moncheite (PtTe2) by DFT-LDA → volume 24 Å³ per atom [measured: volume 24.43 Å³/atom (diffraction)]
CdZn4S3Te2 (space group No. 160), at 2 GPa by r²SCAN → volume 23 Å³ per atom